As measured, unstrained Ba2FeWO6 (Fm-3m) has a volume of 13.46 Å³/atom (diffraction). Calculations on Ba2FeWO6 (Fm-3m) (+1% biaxial strain in the (001) plane) with DFT (PBEsol) yield a volume of 13.3 Å³/atom. Calculations on SnSi$_5$ (P2$_1$/m) (biaxially strained by -2% in the (001) plane) with r2SCAN+rVV10 yield a volume of 21.5 Å³/atom. In experiments on AlN (P63mc) at ambient pressure, the volume is 10.43 Å³/atom (diffraction). With PET-OMat-S (machine-learned potential), we obtain for zinc-blende AlN (at 3 GPa) a volume of 10.5 Å³/atom. With rigid-ion Morse (force field), we obtain for Mg2Ti3O8 (P63mc) (-0.75% uniaxial strain along [0001]) a volume of 11.2 Å³/atom. Calculations on InGa$_3$O$_6$ (Cm) (at 6 GPa) with MACE-MPA-0 (machine-learned potential) yield a volume of 10.8 Å³/atom. As measured, unstrained Ga (Cmce) has a volume of 19.47 Å³/atom (diffraction). With SevenNet-0 (machine-learned potential), we obtain for Ga (Cmce) (+0.5% biaxial strain in the (100) plane) (remark: doubtful: it relaxed to a cell whose proportions differ from the given one's by over 8%) a volume of 20.3 Å³/atom. Calculations on InAlPSb (Pmm2) with DFT (PBEsol) yield a volume of 21.6 Å³/atom. With DFT (PBE), we obtain for Au$_4$InSb (F$\bar{4}$3m) (at 8 GPa) a volume of 19.7 Å³/atom. With DFT (PBEsol), we obtain for TiPdSi$_2$ (P2$_1$/m) a volume of 14.7 Å³/atom. With rev-vdW-DF2, we obtain for Cu$_2$ClI (Amm2) a volume of 20.7 Å³/atom. Calculations on GeSi$_3$C$_3$Sn (Cm) (biaxially strained by +2.25% in the (001) plane) with DFT (r2SCAN) yield a volume of 14.5 Å³/atom. With DFT (PBE), we obtain for Ba2AlTaSe6 (P4/mmm) (at 3 GPa) a volume of 25.6 Å³/atom. Calculations on CuZr (Cm) (biaxially strained by -1.2% in the (100) plane) with DFT (PBEsol) yield a volume of 16.8 Å³/atom. Calculations on SnSi$_6$C$_7$ (R3m) with MACE-MPA-0 (machine-learned potential) yield a volume of 11.3 Å³/atom. With DFT (r2SCAN), we obtain for HfZr$_3$Ti$_2$N$_6$ (Amm2) (biaxially strained by +1.5% in the (001) plane) a volume of 11.5 Å³/atom. In the lab, CuCr2O4 (I41/amd) shows a volume of 10.13 Å³/atom (295 K, diffraction). Calculations on cubic spinel CuCr$_2$O$_4$ with PET-OMat-S (machine-learned potential) yield a volume of 10.8 Å³/atom. Calculations on SiGe (Pmm2) (biaxially strained by +1.5% in the (001) plane) with GFN1-xTB (tight binding) yield a volume of 23.4 Å³/atom. As measured, CsO4Cl (F-43m) has a volume of 21.01 Å³/atom (diffraction). Calculations on cubic CsO4Cl (F-43m) with DFT (r2SCAN) yield a volume of 20.2 Å³/atom. With PET-MAD-S 1.6 (machine-learned potential), we obtain for Pb$_2$ZrNbO$_6$ (P4/mmm) (at 20 GPa) a volume of 12.6 Å³/atom. As measured, PbS (Fm-3m) has a volume of 25.98 Å³/atom (200 K, diffraction). Calculations on galena (PbS) (Fm-3m) with DFT (PBE) yield a volume of 27.0 Å³/atom. When BN (F-43m) is measured, the volume is 5.91 Å³/atom (diffraction). With LAK, we obtain for zinc-blende BN a volume of 6.0 Å³/atom. With DFT-LDA, we obtain for Nb$_6$AlSb (Pm$\bar{3}$) a volume of 17.3 Å³/atom. Calculations on TaW2Mo3C6 (P3m1) with DFT (r2SCAN) yield a volume of 10.6 Å³/atom. Calculations on BAlP2 (P-4m2) with MACE-MPA-0+D3(BJ) (machine-learned potential) yield a volume of 15.1 Å³/atom. With RPBE, we obtain for ZrSi$_3$C$_4$ (R3m) a volume of 12.1 Å³/atom. Calculations on NiCu (P4/nmm) with EAM (force field) yield a volume of 11.4 Å³/atom. With PET-OMat-S (machine-learned potential), we obtain for CaMg$_{14}$Nb (P$\bar{6}$m2) (biaxially strained by -0.8% in the (0001) plane) a volume of 22.8 Å³/atom. In the lab, unstrained RuAl (Pm-3m) shows a volume of 13.39 Å³/atom (diffraction). Calculations on CsCl-type RuAl (biaxially strained by +0.5% in the (111) plane) with DFT (PBEsol) yield a volume of 13.3 Å³/atom. As measured, SeBr (Aea2) at ambient pressure has a volume of 31.48 Å³/atom (diffraction). Calculations on α-SeBr (at 2 GPa) with rev-vdW-DF2 yield a volume of 25.5 Å³/atom. When K2TeCl6 (Fm-3m) at ambient pressure is measured, the volume is 28.96 Å³/atom (diffraction). With DFT (r2SCAN), we obtain for cubic K2TeCl6 (Fm-3m) (at 4 GPa) a volume of 25.1 Å³/atom. Calculations on Zn2SnSiO6 (R3) (+1% biaxial strain in the (0001) plane) with MACE-MPA-0+D3(BJ) (machine-learned potential) yield a volume of 10.5 Å³/atom. Experimentally, unstrained CuGa2 (P4/mmm) has a volume of 15.59 Å³/atom (diffraction). With DFT (r2SCAN), we obtain for θ-CuGa$_2$ (P4/mmm) (biaxially strained by +1.5% in the (001) plane) a volume of 15.5 Å³/atom.